Computed values

Within r2SCAN+D3(BJ), WNb2S6 (space group P-6m2) is found to have an average DOS within approximately ±0.2 eV of the Fermi level of 0.580 states/eV per atom.
Within r2SCAN meta-GGA, Sr6IrO (space group P-31m) (uniaxial strain ∥ [0001]: -0.8%) is found to have an average DOS within approximately ±0.2 eV of the Fermi level of 0.621 states/eV per atom, a strain energy of 0.453 meV per atom and a σ (uniaxial, tension positive) of -0.482 GPa.
Within r2SCAN meta-GGA, Co5Pd4Ni (space group P3m1) (+2% uniaxial strain along [1-100]) is found to have an average DOS within approximately ±0.2 eV of the Fermi level of 0.849 states/eV per atom, a DOS spin polarization near E_F of -69.14 % and a largest single-site spin moment (m_max) of 2.125 μB.
Within GW (G₀W₀@PBEsol), α-tin monoselenide (space group Pnma) is found to have a computed minimum vertical band gap of 0.929 eV. In the lab, it shows a smallest direct gap of 1.3 eV (bulk).
Cd3PCl3 (space group Pm) was studied in r2SCAN meta-GGA, where its mean bond length between the P site and its 4 nearest neighbours equals 2.462 angstrom.
Within HSE06 hybrid DFT, CsNaGeF6 (space group P312) is found to have a m_e* of 0.59 m₀.
Within DFT-LDA, bismuth monotelluride (BiTe) (space group F-43m) is found to have a formation enthalpy of 0.29 eV atom⁻¹. Experiment gives BiTe (P-3m1) a formation enthalpy of -0.1762 eV/atom (298 K, EMF of concentration cells).
Nb7C2N5 (space group Immm) (Immm order with 29% unlike pairs) was studied in r2SCAN meta-GGA, where its formation enthalpy equals -1.04 eV atom⁻¹.
VGe2 (space group P6222) was studied in HSE12, where its volume per atom equals 14.0 Å³ per atom.
Zn2LaBiO6 (space group R-3) was studied in MACE-MPA-0+D3(BJ) (machine-learned potential), where its lowest ω_opt(Γ) (< 0 if imaginary) equals 63.85 cm^-1.
Ca3In2O6 (space group I4/mmm) (at 3 GPa) was studied in r2SCAN meta-GGA, where its unit-cell parameter a equals 4.036 angstrom, its c-axis length equals 19.20 angstrom, its ρ equals 4.734 g/cm3, its mean NN distance equals 2.110 angstrom, its shortest O nearest-neighbour distance equals 2.047 angstrom and its longest O bond length in the first coordination shell equals 2.142 angstrom.
Within DFT-LDA, NbRh2Zn (space group I4/mmm) (applied [001]–[110] shear of +5.4%) is found to have an average DOS within approximately ±0.2 eV of the Fermi level of 0.389 states/eV per atom and an avg. Fermi velocity v_F of 5.373 10⁵ m/s.
Zr2TiPd2Ni2As4 (space group Pm) (-1.5% biaxial strain in the (001) plane) was studied in HSE06 hybrid DFT, where its computed energy gap equals 0.00 eV.
Within r2SCAN+rVV10, CeNiAl (space group P-62m) (at the lattice parameters of CeNiCd) (remark: doubtful: the average over energy may be far from the value at the Fermi level itself, and can even change the other way) is found to have an average DOS within approximately ±0.2 eV of the Fermi level of 1.716 states/eV per atom.
Within r2SCAN meta-GGA, gold monosulfide (AuS) (space group P21/c) is found to have a mean bond length between the S site and its 3 nearest neighbours of 2.366 angstrom.
Within r2SCAN+rVV10, Ta2NbWSe8 (space group Pmm2) (ε_biax = +1.5% in the (010) plane) is found to have a unit-cell parameter a of 3.470 angstrom, a cell length b of 12.95 angstrom, a c-axis length of 6.032 angstrom, a ρ of 7.783 g/cm3, a mean NN distance of 2.580 angstrom and a shortest Ta nearest-neighbour distance of 2.574 angstrom.
Within HSE06 hybrid DFT, layered perovskite Sr2MoO4 (space group I4/mmm) (+3.6% shear strain between [110] and [001]) (remark: doubtful: the cells may be in different spin or electronic states, so their differences needn't come from the stated change) is found to have an average DOS within approximately ±0.2 eV of the Fermi level of 0.156 states/eV per atom.
Ru2RhNi2Co5 (space group R-3m) was studied in DFT (PBEsol), where its formation enthalpy equals 0.26 eV atom⁻¹.
Zr2RuPt3Si4 (space group P-4m2) (at 5 GPa) was studied in PET-OMAD-S (machine-learned potential), where its volume per atom equals 15.3 Å³ per atom.
B2AsSb (space group R3m) was studied in HSE06 hybrid DFT, where its computed energy gap equals 1.21 eV.
Within DFT-LDA, VSn4Se10 (space group P-3m1) is found to have an average DOS within approximately ±0.4 eV of the Fermi level of 0.338 states/eV per atom, a DOS spin polarization near E_F of 51.45 % and a largest single-site spin moment (m_max) of 1.837 μB.
Ti4CoAg (space group P4/mmm) was studied in MACE-MPA-0 (machine-learned potential), where its lowest ω_opt(Γ) (< 0 if imaginary) equals 88.33 cm^-1.
Nb8Fe (space group Fmmm) (at 2 GPa) was studied in HSE06 hybrid DFT, where its volume per atom equals 16.8 Å³ per atom.
Hf5Al (space group P-62m) was studied in PET-MAD-S 1.6 (machine-learned potential), where its VRH shear modulus G equals 58.71 GPa, its modulus of elasticity (Hill average) equals 145.1 GPa, its elastic modulus C11 equals 161.6 GPa, its elastic modulus C12 equals 54.04 GPa, its elastic modulus C13 equals 49.30 GPa and its elastic modulus C33 equals 198.3 GPa.